[PBEsol] PdIr9W2 [P4/mmm, #123], neutral palladium vacancy (V_Pd), calculated in a cell of 48 atoms: density of states within about 0.4 eV of the Fermi level = 0.698 states/eV per atom
[PET-OMat-S (machine-learned potential)] TaW3S2Se6 [Pmm2], Br substituting for Se (site 1 of 3), 1 in 12 (remark: doubtful: it includes the strain energy of another functional's geometry): substitution energy = 1.03 eV
[r2SCAN-L] Ni4PdMn [F-43m, #216]: density of states within about 0.4 eV of the Fermi level = 1.253 states/eV per atom, spin polarisation near the Fermi level = -46.48 %, largest spin moment on one atom = 3.800 μB
[r2SCAN] AlZnSbTe [Cm, #8]: volume = 28.9 Å³/atom
[MS0] SnGaPd2Sr [P4/nmm, #129], neutral tin vacancy (V_Sn), 30-atom simulation cell, with respect to the elemental phases (remark: doubtful: it includes the strain energy of another functional's geometry): formation energy = 2.69 eV
[rev-vdW-DF2] Al2AgNi [P4/mmm, #123], platinum substituting for nickel (Pt_Ni), substitution level 1/8: density of states within about 0.4 eV of the Fermi level = 0.274 states/eV per atom
[PBEsol] Fe4ZrCaSi4 [P4/mmm, #123], neutral silicon vacancy (V_Si) (4-fold site), calculated in a cell of 40 atoms: mean outward shift of the defect site's first shell of neighbours = -0.203 Å, largest shift of a host atom = 0.210 Å
[r2SCAN+SOC] Al8Zr3Y [P3m1, #156]: density of states within about 0.4 eV of the Fermi level = 0.385 states/eV per atom
[HSE06] La8As3P3N [R-3m, #166], sulfur substituting for phosphorus (S_P), substitution level 1/6: substitution energy = -1.30 eV
[r2SCAN] Ti4Pb3SrO12 [Amm2, #38]: calculated widest gap near the Fermi level = 2.321 eV, calculated gap between filled and empty levels = 2.321 eV
[SevenNet-l3i5 (machine-learned potential)] PdTb2BaO5(101) surface [P4/mbm, #127], 4.3-Å-thick slab: surface energy = 0.96 J/m2
[PBEsol] PbSbO2I(010) surface [P21/m, #11], 10.6-Å-thick slab: calculated band gap = 2.30 eV [experiment: bulk PbSbO2I (alloy, I4/mmm): band gap = 2.48 eV (UV/Vis diffuse reflectance)]
[BEEF-vdW] AlLaGe2(001) surface [Cmcm, #63], 9.4-Å-thick slab (remark: doubtful: it includes the strain energy of another functional's geometry): surface energy = 0.52 J/m2
[vdW-DF-cx] Ag2BaSiSe2Te2 [C2, #5]: calculated smallest direct gap = 0.743 eV
[PBEsol+D3(BJ)] Zn3Sr3Si2Ge [R32, #155]: formation energy = -0.48 eV/atom
[PBEsol] NiCu5 [P-3m1], (11-20) surface, 6.3 Å film: surface energy = 2.08 J/m2
[MACE-MPA-0 (machine-learned potential)] BiBa2As5 [Cm, #8]: bulk modulus = 32 GPa
[HISS] Hg(10-10) surface [P63/mmc, #194], 11.0-Å-thick slab: calculated band gap = 0.00 eV [experiment: bulk Hg (solid, R-3m): band gap = 0 eV (a metal, no gap)]
[TM] AlGaNAs(110) surface [P2221, #17], 10.7-Å-thick slab: ionization potential = 4.80 eV
[PBEsol] V2Sr2O7 [P-1, #2], neutral strontium self-interstitial (Sr_i), 44-atom simulation cell, with respect to the elemental phases: formation energy = -0.30 eV
[r2SCAN+D4] Zn4HgS2Te3 [Cm, #8], neutral sulfur vacancy (V_S) (next to 4 Zn), 30-atom simulation cell, with respect to the elemental phases (remark: doubtful: it includes the strain energy of another functional's geometry): formation energy = 3.91 eV
[MACE-MPA-0 (machine-learned potential)] Bi2GaTi3Zr3 [P-62m, #189]: elastic constant C44 = 83.73 GPa, highest zone-centre vibration of the computed cell = 236.1 cm⁻¹, Poisson's ratio (Hill average) = 0.273, longitudinal speed of sound in a polycrystal = 4.950 km/s, transverse speed of sound in a polycrystal = 2.768 km/s, elastic Debye temperature = 333.8 K
[HSE06] CdSe(100) surface [Pmmn, #59], 8.6-Å-thick slab: electron affinity = 4.11 eV [experiment: CdSe (wurtzite, P63mc): electron affinity = 4.95 eV (300 K)]
[mBEEF] ZnGa3Al12 [P4/mmm]: density of states within about 0.4 eV of the Fermi level = 0.356 states/eV per atom
[PBEsol] Sr4Al3In [Pm]: formation energy = -0.20 eV/atom
[PBEsol+DMFT] In2Ni2Sr [C2/m, #12]: largest lasting moment of a d shell in the paramagnet = 0.089 μB, largest instantaneous moment of a d shell = 0.951 μB, mass enhancement of the quasiparticles = 1.304
[mBEEF] MgSc2SnO6 [P-3m1]: calculated band gap = 1.25 eV
[PBEsol] GaInZn8Y2 [Immm, #71]: volume = 17.3 Å³/atom
[optB88-vdW] SiC [Amm2, #38], neutral silicon-on-carbon antisite defect (Si_C) (next to 2 C), C-rich case, periodic cell with 48 atoms (remark: doubtful: it includes the strain energy of another functional's geometry): formation energy = 0.26 eV
[PET-OMAD-S (machine-learned potential)] AlAg2 [C2/c, #15]: formation energy = -0.12 eV/atom
[HSE06] Mg2CdZnO4 [P-4m2], neutral Zn-on-Cd antisite, 32-atom cell: calculated widest gap near the Fermi level = 3.032 eV, calculated gap between filled and empty levels = 3.032 eV
[r2SCAN+rVV10] Bi2Sb2Ga2Te9 [C2/m, #12]: formation energy = -0.19 eV/atom